Computed values

Compound, Space group, Case, experiment, Functional, Remark, Result
triclinic Fe₃Al₂Si₃, P1̄, -, "shear modulus = 102 GPa (polycrystal, 98% dense, ultrasonic sound velocities), Young's modulus = 249 GPa (polycrystal, 98% dense, ultrasonic sound velocities)", r²SCAN, -, G 132 GPa; E 321 GPa
orthorhombic HfPtSi, Pnma, -, -, LDA, -, mass density 14.39 g/cc; E_compound − E_competing phases -103 meV/atom; density of states at the Fermi energy 0.09 per eV per atom
orthorhombic Sc₆Ni₅Ru (1 0 0), Cmmm, -, -, r²SCAN, "on (100), S next to Ru and Sc, H to Ni and Sc", final-state energy for H₂S dissociation onto adjacent sites (r2SCAN) -2.81 eV
CaZrP2, I41/amd, -, -, r²SCAN, -, mass density 3.81 g/cc; E_compound − E_competing phases 76 meV/atom; E_coh per atom 5.04 eV/atom; density of states at the Fermi energy 0.09 per eV per atom
hexagonal Ta₅Ge₃B, P6₃/mcm, -, -, LDA, -, heat of formation -0.53 eV/atom
NbSn, P63/mmc, (10-10) surface, -, r²SCAN, -, work function 4.33 eV
CsTbSe4, P4/nbm, -, -, r²SCAN, -, volume 29.9 A^3/atom
cubic Zr₄Co₇Ge₆, Im3̄m, -, -, r²SCAN, -, volume 14.2 A^3/atom
Cd2ZnTe2Se, Cmc21, B on Cd's site, -, a hydrogen-like model (on r²SCAN's band mass), a hydrogen-like estimate, donor ionisation energy EC − ED calculated with HSE06 0.01 eV; deepest defect transition level measured from the nearer of the VBM and CBM (HSE06) 0.01 eV
LaLuO3, Pnma, -, -, a calculation of Ce³⁺'s light (r²SCAN+U ΔSCF and a learned potential's force constants), -, width of each of the two Ce³⁺ emission bands at 300 K 305 meV
T2-MgAl₂C₂, P3̄m1, -, -, "the study of doping limits (r²SCAN, against HSE06's band edges)", -, n-type doping limit below the conduction band minimum 0.224 eV; p-type Fermi-level pinning energy above the valence-band maximum -0.09 eV
hexagonal ReB2, P63/mmc, (20-21) surface, -, r²SCAN, -, surface energy γ 3.71 J/m^2
orthorhombic InGaS₃, Cmc2₁, -, -, rev-vdW-DF2, -, mass density 4.13 g/cc; E_compound − E_competing phases -7 meV/atom
PmCd2Sn, P4/mmm, (001) surface, -, r²SCAN, -, surface energy γ 0.73 J/m^2
chalcopyrite BeSiAs₂ (1 1 0), I4̄2d, -, -, r²SCAN, "on (110), nearest to As and Si", r2SCAN activation energy for H₂ dissociation from the gas phase 0.443 eV; energy barrier for H₂ dissociation from the molecularly adsorbed state (r²SCAN) 0.50 eV; energy of the H₂ dissociation transition state with the r2SCAN functional 0.44 eV
Sc3SbS, C2/c, (101) surface, -, r²SCAN+rVV10, -, surface energy γ 0.98 J/m^2